hybrid DFT (HSE06) predicts that TiRuPtAl (space group F4̄3m, no. 216) has a DOS near EF (about ±0.2 eV) of 0.626 states/eV per atom and a mean carrier speed at the Fermi energy of 4.285 10⁵ m/s.

vdW-DF-cx gives PtPdAl₂ (space group Fm3̄m, no. 225) a DOS near EF (about ±0.2 eV) of 0.322 states/eV per atom and a mean carrier speed at the Fermi energy of 9.964 10⁵ m/s.

BLYP predicts that HfTaIn₄ (space group P4/mmm, no. 123) has a DOS near EF (about ±0.2 eV) of 0.526 states/eV per atom.

hybrid DFT (HSE06) predicts that LaRuAs₂ (space group R3̄m, no. 166) has a DOS near EF (about ±0.2 eV) of 0.401 states/eV per atom and a mean carrier speed at the Fermi energy of 5.504 10⁵ m/s.

DFT (r2SCAN) gives RuAg₃ (space group P6̄m2, no. 187) a DOS near EF (about ±0.2 eV) of 0.495 states/eV per atom and a spin polarization near the Fermi level of -33.88 %.

MS-PBEl gives rock-salt HfN a DOS near EF (about ±0.2 eV) of 0.296 states/eV per atom, a mean carrier speed at the Fermi energy of 11.11 10⁵ m/s, an orientationally averaged unscreened plasma frequency of 9.390 eV and a ρ × λ (directional average) of 6.460 10⁻¹⁶ Ω m². When HfN (Fm-3m) is measured, the plasma energy is 8.01 eV (film, 295 K, Drude-Lorentz fit to published optical spectra).

WC predicts that SrZnAg (space group P-6m2) (on the lattice of SrAuAg) has a DOS near EF (about ±0.2 eV) of 0.612 states/eV per atom.

hybrid DFT (HSE06) gives Ca3In2Ge (space group Cmmm) (remark: doubtful) a DOS near EF (about ±0.2 eV) of 0.251 states/eV per atom.

DFT (r2SCAN) gives Au₂AgZn (space group P4/mmm, no. 123) (4 GPa) a DOS near EF (about ±0.2 eV) of 0.255 states/eV per atom and a mean carrier speed at the Fermi energy of 12.43 10⁵ m/s.

DFT (PBEsol) predicts that Ta₃NbCr₂ (space group P4/mmm, no. 123) (cell parameters taken from Ta₃NbMo₂) has a DOS near EF (about ±0.2 eV) of 1.202 states/eV per atom.

HISS predicts that In₂Au₃P₅ (space group R3m, no. 160) has a DOS near EF (about ±0.2 eV) of 0.418 states/eV per atom.

DFT (PBEsol) predicts that W₂IrRu (space group P4/mmm, no. 123) has a DOS near EF (about ±0.2 eV) of 0.755 states/eV per atom, a mean carrier speed at the Fermi energy of 5.639 10⁵ m/s, a GH of 174.6 GPa, an E_Hill of 448.4 GPa, a c11 of 660.2 GPa and a c12 of 120.6 GPa.

mBEEF predicts that YCo2SiAs (space group I4mm) (on the lattice of YCo2SiP) has a DOS near EF (about ±0.2 eV) of 0.412 states/eV per atom, a spin polarization near the Fermi level of 21.92 % and a largest local spin magnetic moment μ_spin of 0.667 Bohr magnetons.

DFT (PBEsol) gives rock-salt ZrN (space group Fm3̄m, no. 225) ((110) plane strained biaxially by -1.6%) a DOS near EF (about ±0.2 eV) of 0.316 states/eV per atom, a mean carrier speed at the Fermi energy of 10.38 10⁵ m/s, an orientationally averaged unscreened plasma frequency of 8.965 eV, a ρ × λ (directional average) of 6.619 10⁻¹⁶ Ω m², a strain energy Es of 9.416 meV/atom and an average of the two in-plane principal stresses (tension taken as positive) of -8.556 GPa. Experiment gives ZrN (Fm-3m) a plasma energy of 8.08 eV (film, Drude-Lorentz fit to a published dielectric function).

DFT-LDA gives Zr₂S₂SeTe (space group P3m1, no. 156) ((0001) plane strained biaxially by +1.5%) a DOS near EF (about ±0.2 eV) of 0.260 states/eV per atom, a strain energy Es of 4.594 meV/atom and an average of the two in-plane principal stresses (tension taken as positive) of 2.025 GPa.

DFT (PBEsol) gives TaMoPt₆ (space group P6̄m2, no. 187) a DOS near EF (about ±0.2 eV) of 0.548 states/eV per atom, a GH of 113.5 GPa, an E_Hill of 301.7 GPa, a c11 of 480.2 GPa, a c12 of 214.0 GPa and a c13 of 198.3 GPa.